Simulation summary

lanthanum niobate (LaNbO4) (I41/a), (001) surface, film 5.9 angstroms in thickness; TPSS; electron affinity 2.55 eV
wurtzite beryllium selenide (11-20), film 11.0 angstroms in thickness; HSE03; electron affinity 2.71 eV
orthorhombic germanium monoselenide, nanosheet, 2-layer stack; PBE0@PBE; electron affinity 3.03 eV; vs experimental value: GeSe (Pnma): electron affinity 4.27 eV (ionisation energy less the band gap)
Au2O3 (Fdd2), (010) surface, 12.8 Å film; DFT-PBE; electron affinity 6.11 eV
Al3P2As (P3m1), (11-20) surface, 3.9 Å film; DFT (LDA); electron affinity 3.94 eV
Mn2HgS3 (Imm2), (100) surface, 6.1 Å film; revPBE; electron affinity 4.25 eV
zinc-blende ZnS (F-43m), (110) surface, 7.7 Å film; LAK; electron affinity 3.18 eV; vs experimental value: electron affinity 3.8 eV ((110) face, photoemission ionisation energy minus band gap)
defect stannite ZnIn2Se4 (I-42m), (101) surface, 15.3 Å film; HSE06@PBE; electron affinity 4.65 eV
Al2ScLaO6 (100) (Imm2), film 8.0 angstroms in thickness; DFT-PBE; electron affinity 3.23 eV
GeSiO4 (Pmn21), (100) surface, 7.0 Å film; DFT-PBEsol; electron affinity 5.90 eV
chalcopyrite LiInTe2 (I-42d), (110) surface, 11.5 Å film; DFT-PBE; electron affinity 3.96 eV
ordered BiSbSe1.5Te1.5, neutral vacant Te site (VTe) (next to 3 Bi) in a sheet, 20-site supercell; DFT-PBE (remark: doubtful); electron affinity 4.64 eV
silicon disulfide (SiS2) (P42/nmc), nanosheet, 2-layer stack; RPBE+D3; electron affinity 3.89 eV
diarsenic trisulfide (As2S3), nanosheet; DFT-PBE; electron affinity 3.79 eV
stishovite (SiO2) (P42/mnm), (101) surface, 9.0 Å film; DFT-PBEsol; electron affinity 3.21 eV; vs experimental value: SiO2 (amorphous): electron affinity 0.9 eV (298 K)
wurtzite silicon carbide (11-20), 9.3 Å thick hydrogen-passivated film; WC; electron affinity 2.32 eV